Crystal & Symmetry & Theory & Volume [Å³/atom] & experiment \\
\hline
InN$_{2}$Sc & P4/mmm & DFT (PBE) & 12.3 & - \\
CdHgS$_{2}$ & Cm & DFT (PBEsol) & 25.1 & - \\
beta-Y2Si2O7 & C2/m & r2SCAN+rVV10 & 12.9 & volume 12.92 Å³/atom (280 K, diffraction) \\
monoclinic Sc$_3$In$_3$AlGaN$_8$ & Cm & PET-OMAD-S (machine-learned potential) & 11.1 & - \\
Ag$_{3}$Pt & Pm$\bar{3}$m & DFT (PBEsol) & 16.1 & - \\
Ca$_{3}$CdF$_{8}$ & Pm$\bar{3}$m & DFT (PBE) & 13.9 & - \\
AsIn$_{2}$O$_{5}$ & P$\bar{1}$ & DFT-LDA & 12.9 & - \\
MoSeTe & C2/m & PBE+D3(BJ) & 22.0 & - \\